Simulation summary

Q: What does PET-OMAD-S+D3(BJ) (machine-learned potential) give for InBNP [P$\bar{6}$m2]?
A: The volume per atom is 16.1 Å³/atom.

Task: estimate the PET-OMAD-S (machine-learned potential) result for NaRb$_5$Se$_3$ [P$\bar{6}$2m].
Answer: volume per atom 40.1 Å³/atom

Q: What does Stillinger-Weber (force field) give for Zn$_2$HgCdS$_4$ [Cm] (under 6 GPa pressure)?
A: The volume per atom is 20.8 Å³/atom.

Task: estimate the PET-OMAD-S (machine-learned potential) result for NiSi [Pmmn] (under biaxial strain of +2.4% in the (001) plane).
Answer: volume per atom 11.7 Å³/atom
In the lab, unstrained NiSi (Pnma) shows a volume of 12.15 Å³/atom (diffraction).

Q: What does PBE give for Ir$_4$GeSi$_3$ [Pm]?
A: The volume per atom is 14.8 Å³/atom.

Task: estimate the PET-OMat-S (machine-learned potential) result for In$_4$Sb$_3$Bi [Cm].
Answer: volume per atom 37.4 Å³/atom

Task: estimate the MACE-MPA-0 (machine-learned potential) result for Co$_6$FeMn [P4/mmm] (under uniaxial strain of -1.6% in the [110] direction).
Answer: volume per atom 11.2 Å³/atom

Q: What does PET-OMAD-S (machine-learned potential) give for L10 PdZn [P4/mmm]?
A: The volume per atom is 13.7 Å³/atom.
Experimentally, it has a volume of 14.06 Å³/atom (diffraction).

Task: estimate the PBE result for Ga$_4$InAs$_5$ [Imm2].
Answer: volume per atom 24.9 Å³/atom

Q: What does PET-MAD-S 1.6 (machine-learned potential) give for HfZrSi2O8 [I-4m2] (at 15 GPa)?
A: The volume per atom is 10.2 Å³/atom.

Q: What does PBE give for PbSiGe$_2$ [R3m] (under biaxial strain of -2% in the (11$\bar{2}$0) plane)?
A: The volume per atom is 26.5 Å³/atom.

Task: estimate the Stillinger-Weber (force field) result for HgCdS$_2$ [P3m1] (under biaxial strain of -2.4% in the (10$\bar{1}$0) plane).
Answer: volume per atom 24.2 Å³/atom

Task: estimate the EAM (force field) result for CoCu3 [C2/m].
Answer: volume per atom 11.7 Å³/atom

Q: What does r2SCAN give for PbSrF$_4$ [R$\bar{3}$m]?
A: The volume per atom is 16.5 Å³/atom.

Task: estimate the CHGNet 0.3.0 (machine-learned potential) result for SiO$_2$ [P6$_2$22] (under 9 GPa pressure).
Answer: volume per atom 13.1 Å³/atom
As measured, SiO2 (P6222) at ambient pressure has a volume of 13.23 Å³/atom (diffraction).

Q: What does PBE give for Ga$_6$Cr$_6$Lu [P6/mmm]?
A: The volume per atom is 14.7 Å³/atom.

Task: estimate the r2SCAN result for rutile (TiO$_2$).
Answer: volume per atom 10.5 Å³/atom
Measurements on it find a volume of 10.39 Å³/atom (300 K, diffraction).

Q: What does LDA give for alpha-GaPO$_4$ [P3$_1$21] (under biaxial strain of +2.4% in the (0001) plane)?
A: The volume per atom is 12.8 Å³/atom.
Measurements on unstrained GaPO4 (P3121) find a volume of 12.60 Å³/atom (173 K, diffraction).

Task: estimate the PBE result for ZnMg$_3$F$_8$ [Pmmm].
Answer: volume per atom 11.6 Å³/atom

Task: estimate the r2SCAN result for ZrTa2N3 [I4/mmm].
Answer: volume per atom 11.1 Å³/atom

Task: estimate the EAM (force field) result for Ni$_3$Pd$_2$Co [Amm2] (under biaxial strain of -3.6% in the (001) plane).
Answer: volume per atom 12.2 Å³/atom

Task: estimate the RPBE result for HfNbCl6 [Fm-3m].
Answer: volume per atom 30.3 Å³/atom

Q: What does CHGNet 0.3.0 (machine-learned potential) give for tetragonal GeO$_2$?
A: The volume per atom is 9.7 Å³/atom.
Experimentally, it has a volume of 9.21 Å³/atom (diffraction).

Task: estimate the GFN1-xTB (tight binding) result for MoWSSe$_3$ [P3m1].
Answer: volume per atom 18.8 Å³/atom